Simulation summary

According to PBE+D3(BJ), tetradymite-type Sb2SeTe2 [R-3m, rhombohedral] has a volume of 30 Å³ per atom. In the lab, it shows a volume of 30.32 Å³/atom (302 K, diffraction).
According to r2SCAN+D3(BJ), α-Al2O3 [R-3c] has a volume of 8 Å³ per atom. In the lab, Al2O3 (R-3c) shows a volume of 8.50 Å³/atom (diffraction).
At the r2SCAN+rVV10 level, NaSr2LaTi4O12 [P-42m, tetragonal] shows a volume of 12 Å³ per atom.
According to SevenNet-0+D3(BJ) (machine-learned potential), NaH4AsO5 [P2_1/m, monoclinic] has a volume of 10 Å³ per atom. When it is measured, the volume is 10.66 Å³/atom (diffraction).
At the PBEsol level, Ti4CdAlC2 [P-6m2, hexagonal] shows a volume of 14 Å³ per atom.
According to PBE+D3(BJ), 1T-TiTe2 [P-3m1, trigonal] has a volume of 25 Å³ per atom. In the lab, it shows a volume of 26.76 Å³/atom (diffraction).
At the GFN1-xTB (tight binding) level, zinc-blende AlAs [F-43m] shows a volume of 22 Å³ per atom. In experiments on AlAs (F-43m), the volume is 22.67 Å³/atom (diffraction).
According to PBE, In2Bi [P-6m2, hexagonal] has a volume of 31 Å³ per atom.
At the LDA level, LuCoTeSe [P3m1, trigonal] shows a volume of 19 Å³ per atom.
At the r²SCAN level, Sr2SnBiP2 [P4mm, tetragonal] shows a volume of 30 Å³ per atom.
At the PBEsol level, ZrVC2 [P4/mmm, tetragonal] shows a volume of 11 Å³ per atom.
According to r²SCAN, ordered Mg0.25Zn0.25Cd0.5O [Amm2, orthorhombic] has a volume of 15 Å³ per atom.
At the EAM (force field) level, Ag [Fm-3m] shows a volume of 17 Å³ per atom. In experiments on it, the volume is 17.05 Å³/atom (293 K, diffraction).
At the PBEsol level, Li3GaAl2O6 [C2/m, monoclinic] shows a volume of 8 Å³ per atom.
According to PBE, ordered PbTe0.25Se0.75 [R3m, rhombohedral] has a volume of 32 Å³ per atom.
At the MACE-MPA-0+D3(BJ) (machine-learned potential) level, Mg2TiSnO6 [R3, rhombohedral] shows a volume of 11 Å³ per atom.